## ordered Ga₀.₂₅Al₀.₇₅N (No. 156), -1.2% [0001] uniaxial strain
HSE06 results
calculated minimum vertical band gap: 4.846 eV
experiment: Ga0.25Al0.75N (alloy, wurtzite, P63mc): band gap = 5.25 eV (film, 300 K, deep-UV photoluminescence)

## NaLiCu₂S₂ (No. 44)
r²SCAN+D3(BJ) results
volume: 16 Å^3/atom

## ordered GaTe₀.₅Se₀.₅ (No. 160)
HSE06+D3 results
calculated electronic band gap: 1.4 eV
experiment: GaTe0.5Se0.5 (alloy, monoclinic, C2/m): band gap = 1.8 eV (nanostructure, photoluminescence)

## ZnPbF6 (R-3), +3% uniaxial strain along [1-100]
GGA-PBEsol results
remark: without LO-TO splitting
top zone-centre optical mode: 524 cm-1

## VS₂ (No. 136)
GGA-PBEsol results
volume: 17 Å^3/atom

## CuNb₂S₅O (No. 1), uniaxial strain ∥ [010]: +4.5%, transverse dimensions constant
GGA-PBEsol results
wavenumber of the lowest-lying optical phonon at the Brillouin zone centre (negative if imaginary): 80.04 cm-1

## BaNiO₂ (No. 63), +3.6% shear, axes [001] and [010]
LDA results
wavenumber of the lowest-lying optical phonon at the Brillouin zone centre (negative if imaginary): 56.63 cm-1

## ordered In₀.₂₅Al₀.₇₅P (No. 156), +4.5% shear, axes [0001] and [1-100]
r²SCAN results
E_strain: 5.033 meV atom⁻¹
shear stress component: 1.644 GPa